We ran HSE06 on trigonal ordered Ge0.5Sn0.5S1.5Se0.5 (P3m1, #156) and found that its calculated electronic band gap is 0.76 eV.
We ran LDA on rhombohedral Ga2InO6Sc (R3, #146) (+1% uniaxial deformation along [1-100]) and found that its calculated electronic band gap is 2.64 eV.
When orthorhombic BN (Fmm2, #42) (+1% uniaxial deformation along [010]) is calculated with TASK, the calculated electronic band gap is 4.98 eV. In experiments on unstrained BN (phase not stated), the band gap is 6.4 eV (300 K, indirect).
We ran PBE0@PBE on monoclinic ordered CdS0.5Se0.5 (Cm, #8) and found that its calculated electronic band gap is 2.39 eV.
We ran RPBE on orthorhombic Li2TaTi (Pmm2, #25) and found that its calculated electronic band gap is 0.00 eV.
When rhombohedral As2Ga7P5 (R3m, #160) (-1.5% equibiaxial strain in (10-10)) is calculated with PBE, the calculated electronic band gap is 1.04 eV.
We ran HSE06@PBE on InGaP2 (P3m1) (-0.8% biaxial strain in the (0001) plane) and found that its calculated electronic band gap is 1.25 eV. Experimentally, unstrained Ga0.5In0.5P (alloy, F-43m) has a band gap of 1.92 eV (298 K, totally disordered alloy, near 1:1 Ga:In).
We ran HSE06 on monoclinic ordered Hf0.25Zr0.5Ti0.25O2 (Pm, #6) and found that its calculated electronic band gap is 3.88 eV.
We ran r2SCAN on tetragonal ordered Ba0.5Ca0.5ZrO3 (I-42m, #121) and found that its calculated electronic band gap is 4.26 eV.
We ran GW (G₀W₀@LDA) on rhombohedral GeS (R3m, #160) (-2% equibiaxial strain in (0001)) (remark: doubtful: the gap is so narrow that the bands may be crossed or inverted) and found that its calculated electronic band gap is 0.14 eV. Measurements on unstrained GeS (phase not stated) find a band gap of 1.65 eV (indirect, bulk).
When tetragonal ordered Cs0.5Rb0.5Cl0.75Br0.25 (P4mm, #99) (+0.8% equibiaxial strain in (100)) is calculated with PBE, the calculated electronic band gap is 4.53 eV.
We ran HSEsol on Li2Br3 (R-3c) and found that its calculated electronic band gap is 0.00 eV.
When 2H-Se2W is calculated with HSE06, the calculated electronic band gap is 1.48 eV. As measured, Se2W (P63/mmc) has a band gap of 1.2 eV (layer-type).
We ran HSE06@PBE on rhombohedral KS2Y (R-3m, #166) and found that its calculated electronic band gap is 3.43 eV. When KS2Y (R-3m) is measured, the band gap is 4.01 eV (doped, band edge in photoluminescence excitation).
When ClNa is calculated with HSE06@PBE, the calculated electronic band gap is 6.49 eV. As measured, it has a band gap of 8.6 eV (298 K).
We ran PBEsol on cubic RhTe (Fm-3m, #225) and found that its calculated electronic band gap is 0.00 eV.
When trigonal AgCl2Cu (P3m1, #156) (+3.6% equibiaxial strain in (0001)) is calculated with GW (G₀W₀@PBE), the calculated electronic band gap is 1.23 eV.
We ran PBE0@PBE on MgSiO3 (R3c) (-2.4% biaxial strain in the (0001) plane) and found that its calculated electronic band gap is 8.18 eV. Experiment gives unstrained MgSiO3 (enstatite, Pbca) a band gap of 8.8 eV (300 K, normal-incidence specular reflectance).
We ran PBEsol+SOC on merenskyite (PdTe2) (at 6 GPa) and found that its calculated electronic band gap is 0.00 eV. Measurements on PdTe2 (P-3m1) at ambient pressure find a band gap of 0 eV (a metal, no gap).
We ran PBE+D3 on monoclinic AgCuIn (Cm, #8) and found that its calculated electronic band gap is 0.00 eV.
We ran HSE06 on cubic ScPb2TaO6 (Fm-3m) and found that its calculated electronic band gap is 4.02 eV.
We ran WC on a 2D sheet of Cl2ORu (biaxially strained in plane by +2%) and found that its calculated electronic band gap is 0.00 eV.
We ran PBE+rVV10L on trigonal MoSe3TeTi (P3m1, #156) (lattice fixed to that of WMoSe3Te) and found that its calculated electronic band gap is 0.00 eV.
We ran PBE on monoclinic ordered Si0.5Ge0.5 (P21/m, #11) and found that its calculated electronic band gap is 0.53 eV. Measurements on Si0.5Ge0.5 (alloy, amorphous) find an optical gap of 1.45 eV (film, hydrogenated a-Si,Ge:H, about 50 at.% Ge, glow discharge, Tauc plot).